HSE06 hybrid DFT gives Ba₂HfTaO₆ in P4/mmm (remark: doubtful: it includes the strain energy of another functional's geometry) a formation energy of -3.2 eV atom⁻¹. DFT (PBEsol) predicts that A15 Nb₃Sn in Pm3̄n (ε_biax = -2% in the (110) plane) has an average volume per atom of 18 Å³/atom. When unstrained Nb3Sn (Pm-3n) is measured, the volume is 18.64 Å³/atom (diffraction). DSH predicts that C₅H₅NO in P4₁2₁2 (at a pressure of 4 GPa) has a calculated electronic band gap of 5.8 eV. DFT (PBEsol) gives VMnCoGe in P4mm a formation energy of -0.2 eV atom⁻¹.